Calculated properties

| compound | symmetry | case | method | remark | result | measured |
|---|---|---|---|---|---|---|
| Zn$_{3}$Cd$_{2}$Te$_{5}$ | I$\bar{4}$m2 | I on the Te site (I$_{\mathrm{Te}}$) (site 2 of 3), I doping level: 20% | DFT (PBEsol) | - | lattice constant a 4.408 Å; lattice constant c 33.09 Å; mean distance from the doped site to its 4 nearest neighbours 2.984 Å; change in volume per atom 5.949 % | - |
| InGa2P3 | P63mc | (10-10) surface, 10.2 Å film | DFT (PBEsol) | - | electron affinity 4.1 eV | - |
| wilkmanite (Ni3Se4) | C2/m | S substituting for Se (5-fold site), 25% S | r2SCAN meta-GGA | - | lattice constant a 11.84 Å; lattice constant b 3.545 Å; lattice constant c 6.085 Å; mean distance from the doped site to its 5 nearest neighbours 2.384 Å; change in volume per atom -3.857 % | - |
| LaCsNF | R3m | - | RPBE | - | theoretical band gap 1.8 eV | - |
| wurtzite ZnSe(10$\bar{1}$0) slab | - | 14.0 Å thin film | r2SCAN meta-GGA | - | theoretical smallest direct gap 2.156 eV | bulk ZnSe (wurtzite, P63mc): band gap 2.8 eV |
| GaFe$_{2}$N$_{3}$ | Imm2 | - | PET-OMat-S (machine-learned potential) | - | bulk modulus 180 GPa | - |
| Ge$_{3}$Si$_{11}$C$_{2}$ | Cm | - | DFT (PBE) | - | energy of formation 0.2 eV/atom | - |
| MnSe | - | film, in (001) orientation,, thickness ≈ 10 Å | DFT (PBEsol) | - | net moment 2.0 μB/atom | - |
| MoW$_{3}$Se$_{7}$Te | Cm | Ta on the W site (Ta$_{\mathrm{W}}$) (site 1 of 3), 1/6 substitution | vdW-DF2 | doubtful: it includes the strain energy of another functional's geometry | substitution energy -0.8 eV | - |
| WTiTe$_{8}$ | P422 | - | DFT (PBEsol) | - | energy of formation -0.2 eV/atom | - |
| β-AlCo(110) slab | - | 10.0 Å thin film | SevenNet-0 (machine-learned potential) | - | surface energy 2.0 J/m2 | - |
| Pb$_{2}$SeS | - | 2D sheet | WC | - | mean electron mass 0.14 m_e | - |
| Ru$_{3}$Fe(0001) slab | P6$_{3}$/mmc | 10.4 Å thin film | r2SCAN meta-GGA | doubtful: it includes the strain energy of another functional's geometry | surface energy 2.8 J/m2 | - |
| orthorhombic NaO$_{4}$Cl(001) slab | Cmcm | 10.7 Å thin film | PW91 | - | electron affinity 1.6 eV | - |
| CoSBr | Pmmn | sheet, 2 layers | rev-vdW-DF2 | - | work function 5.9 eV | - |
| Bi$_{2}$GaIn(001) slab | P$\bar{4}$m2 | 19.1 Å thin film | DFT (PBEsol) | - | surface energy 0.3 J/m2 | - |
| CdLiPO$_{4}$ | C2 | Tl on the Cd site (Tl$_{\mathrm{Cd}}$), doped at 1 in 5, biaxially strained by +1.6% in the (110) plane | DFT (PBEsol) | - | net spin moment of the cell 1 μB; largest spin moment on one atom 0.328 μB | - |
| L12 Pd$_{3}$Sc | - | - | DFT (PBEsol) | - | lattice constant a 3.943 Å | a = 3.969 Å (diffraction) |
| TiCoNi2Al2 | Amm2 | (010) surface, 4.0 Å film | PET-OMat-S (machine-learned potential) | - | surface energy 1.6 J/m2 | - |
| Pt3NiGe2Si2 | Pm | - | DFT (PBE) | - | density of states within about 0.4 eV of the Fermi level 0.292 states/eV per atom | - |
| ZrFe$_{2}$PbO$_{6}$ | R3 | neutral antisite Pb on the Fe sublattice (Pb$_{\mathrm{Fe}}$) (site 2 of 2), supercell of 30 atoms | DFT (PBE) | not the ground state; doubtful | density of states within about 0.4 eV of the Fermi level 0.315 states/eV per atom; spin polarisation near the Fermi level 7.34 % | - |
| GaBP$_{2}$ | P$\bar{4}$m2 | - | GW (G0W0 from PBEsol) | - | theoretical band gap 1.0 eV | - |
| rock-salt BaO(001) slab | Fm$\bar{3}$m | 13.7 Å thin film | SevenNet-l3i5 (machine-learned potential) | - | surface energy 0.3 J/m2 | - |
| 6R-TaS$_{2}$ | R3m | neutral H in an interstitial position (H$_{\mathrm{i}}$), supercell of 24 atoms | vdW-DF | - | density of states within about 0.4 eV of the Fermi level 0.433 states/eV per atom | - |
| 3R-MoSe$_{2}$ | - | 2D sheet, 2 ML | TPSS | - | theoretical band gap 1.1 eV | MoSe2 (R3m): optical gap 1.54 eV (nanostructure, 1 layer, photoluminescence) |
| Co$_{2}$TaZr$_{2}$Si$_{3}$ | Cmc2$_{1}$ | neutral Ta vacancy (V$_{\mathrm{Ta}}$), supercell of 48 atoms | DFT (PBEsol) | - | density of states within about 0.4 eV of the Fermi level 0.680 states/eV per atom | - |
| HfSTe | P63mc | sheet, 4 layers | DFT (PBE) | doubtful | work function 5.2 eV | - |
| MoSeTe | P63mc | - | PET-OMAD-S+D3(BJ) (machine-learned potential) | without LO-TO splitting | top optical phonon 333 cm-1 | - |
| rock-salt NaCl | Fm-3m | - | DFT (PBEsol) | - | volume 22 Å³/atom | volume 22.43 Å³/atom (diffraction) |
| theta-TaN | P-6m2 | neutral C interstitial, under -1% of biaxial strain in the (0001) plane, 36-atom cell, Ta-rich | DFT (PBEsol) | - | defect formation energy 6.4 eV | - |
| FeSi-type RuSi | P213 | - | DFT (PBE) | - | theoretical band gap 0.2 eV | band gap 0.26 eV (electrical transport) |
| Ge(001) slab | P4$_{3}$2$_{1}$2 | 10.7 Å film with H-terminated surfaces | DFT (PBE) | - | theoretical smallest direct gap 1.163 eV | - |